Simulation summary

Ga₂S₄Sr [I422]; r2SCAN; crystallographic density Dx 3.543 g/cm^3; mean distance to the closest neighbouring atom 2.414 Å; unit-cell edge length a 7.462 Å; c-axis length 5.981 Å; mean Ga-site bond distance (CN = 4) 2.288 Å
Ga2AlBP4 [P3m1]; GFN1-xTB (tight binding); cell volume per atom 19.6 Å³ per atom
AlCuTi [Imma]; EAM (force field); isotropic shear modulus μ (Hill approximation) 29.92 GPa; Hill-averaged Young's modulus 80.91 GPa; νH 0.352; longitudinal sound velocity vl (polycrystalline) 5.098 km s⁻¹; polycrystalline transverse sound velocity 2.437 km s⁻¹; Debye characteristic temperature from elastic data 329.4 K
Mn3Ni [Pm-3m]; PBEsol (remark: doubtful); incompressibility 298 GPa
Au₃H₃La₃P₂Sb [R3]; PBEsol (remark: doubtful: the gap is so narrow that the bands may be inverted); effective mass of electrons 0.13 m_e
Al₂AsP [P4̄m2], (110) in-plane biaxial strain of -3%; HSE06; calculated bandgap energy 1.88 eV
A15 AuV₃, (001) in-plane biaxial strain of -2.4%; r2SCAN; calculated bandgap energy 0.00 eV [expt.: unstrained AuV3 (A15, Pm-3n): band gap = 0 eV (a metal, no gap)]
AsKLi₂ [R3m]; PBEsol+SOC (remark: doubtful: the gap is so narrow that the bands may be crossed or inverted); calculated bandgap energy 0.13 eV
Pt₃S₃Se₅Ti [Pm]; rev-vdW-DF2; density of states within about 0.4 eV of the Fermi energy 0.270 states/eV per atom
Ni6BSn2 [Fm-3m]; PBEsol; νH 0.377; longitudinal sound velocity vl (polycrystalline) 5.240 km s⁻¹; polycrystalline transverse sound velocity 2.332 km s⁻¹; Debye characteristic temperature from elastic data 343.7 K
NiRu₂W [P4/mmm]; LDA; cell volume per atom 12.9 Å³ per atom
HfN₂Zn [P3m1]; GLLB-SC; calculated direct gap Eg,dir 3.952 eV
antifluorite Na₂Se [Fm3̄m]; LDA; cell volume per atom 24.5 Å³ per atom [expt.: volume = 26.31 Å³/atom (diffraction)]
Al₂PSb [R3̄m]; HSE06; calculated bandgap energy 0.00 eV
CTiZr₃ [Pm3̄m]; r2SCAN; E_f -0.30 eV per atom
MgScTi [P3m1]; PBEsol; orientation-averaged ρλ product 21.71 10⁻¹⁶ Ω m²; ρ0λ within the basal plane 19.02 10⁻¹⁶ Ω m²; ρ0λ along c 30.28 10⁻¹⁶ Ω m²; νH 0.275; longitudinal sound velocity vl (polycrystalline) 5.788 km s⁻¹; polycrystalline transverse sound velocity 3.222 km s⁻¹